Calculated properties

At the PBEsol level, Ag5AsBr2 in R-3m, #166 (at 1.5 GPa) shows a N(E) within ~0.2 eV of E_F of 0.224 states/eV per atom.
At the PBE level, CsCl-type RuZr shows a cell length a of 3.270 Å, a crystallographic density D_x of 9.135 g/cm^3 and a mean nearest-neighbour distance of 2.832 Å. Experimentally, it has a = 3.25 Å (diffraction).
At the PBEsol level, Na6NP in P-6m2, #187 shows an atomic volume of 19.9 Å³/atom.
According to PBE+D3(BJ), Au2Zn2O5 in P-3m1, #164 has an atomic volume of 11.7 Å³/atom.
According to PBEsol, rock salt tin telluride has an atomic volume of 31.0 Å³/atom. As measured, SnTe (Fm-3m) has a volume of 31.55 Å³/atom (diffraction).
At the r2SCAN+rVV10 level, FeSe in P4/nmm (on the lattice of FeTe) shows a N(E) within ~0.2 eV of E_F of 0.704 states/eV per atom and an average v_F of 2.560 10⁵ m/s.
According to rSCAN, SnSi2 in C2/m has a calculated lowest direct bandgap of 0.778 eV.
According to Stillinger-Weber (force field), ZnTe (zinc telluride) in P6_3mc, #186 (+1% strain along [0001], no Poisson relaxation) has an E_strain of 0.720 meV per atom and a uniaxial stress (tension positive) of 0.826 GPa.
According to PBE, a sheet of LiAlI4 (on the lattice of LiFeI4) has a CBM depth below vacuum of 4.18 eV.
According to r2SCAN, VHf2N3 in Immm, #71 (AFM, alternating (110) planes) has a magnetic moment per atom of 0.00 μ_B/atom.
At the HSEsol level, Bi2Ag3SbS6 in P-3m1, #164 shows a calculated E_g of 0.71 eV.
According to PBEsol, PtSi (platinum silicide) in P2_13, #198 has a N(E) within ~0.2 eV of E_F of 0.212 states/eV per atom.
According to PBE+D3(BJ), ordered WS1.75Se0.25 in P3m1, #156 has a cell length a of 3.169 Å, a lattice parameter c of 24.43 Å, a crystallographic density D_x of 8.121 g/cm^3, a mean nearest-neighbour distance of 2.419 Å, a shortest S–neighbor distance in the first coordination shell of 2.403 Å and a distance from S to its farthest first-shell neighbor of 2.411 Å.
According to SevenNet-0 (machine-learned potential), Ga5As3Sb2 in Imm2 has an atomic volume of 26.0 Å³/atom.
According to PET-OMat-S (machine-learned potential), Ni2PtPd2Fe5 in P4mm, #99 has an elastic stiffness c44 of 125.0 GPa, a Poisson's ratio (Hill) of 0.233, an isotropic aggregate V_P of 5.106 km s⁻¹, a polycrystalline shear wave velocity of 3.014 km s⁻¹ and a Debye temperature from elastic constants of 427.7 K.
At the GW (G₀W₀@PBE) level, 3C-SiC in F-43m (+2.25% biaxial strain in the (110) plane, other dimensions held) shows a calculated E_g of 1.99 eV. Experimentally, unstrained SiC (3C, F-43m) has a band gap of 2.36 eV (300 K).
At the r2SCAN level, VGaC2 in Cm, #8 (biaxially strained by +1.5% in the (001) plane) (remark: doubtful) shows a direction-averaged hole mass m_h (harmonic mean) of 1.494 m_0.
At the HSE06 level, ordered Mg0.5Zn0.5Se in P3m1, #156 shows a calculated E_g of 2.62 eV.
At the SevenNet-l3i5 (machine-learned potential) level, Mg2SiO4 in I4/mmm shows a formation energy from the elements of -2.43 eV/atom. In the lab, Mg2SiO4 (forsterite, Pnma) shows a formation enthalpy of -2178 kJ/mol, or -3.225 eV/atom (298 K).
According to PBEsol, NbMnO4 in Cmmm, #65 (remark: not the ground state) has a maximum atom-resolved spin moment of 3.544 Bohr magnetons.
At the PBE+D3(BJ) level, NbPt2SeTe5 in P3m1 shows a formation energy from the elements of -0.39 eV/atom.
According to MS2, VTaTi2Si4 in Pmmm, #47 has a N(E) within ~0.2 eV of E_F of 0.501 states/eV per atom.
According to PBE+U, V4Ba3Li2O13 in I4/mmm, #139 has a formation energy from the elements of -2.67 eV/atom.
According to LDA, NbPt2Si3 in Pmc21 has an atomic volume of 14.9 Å³/atom.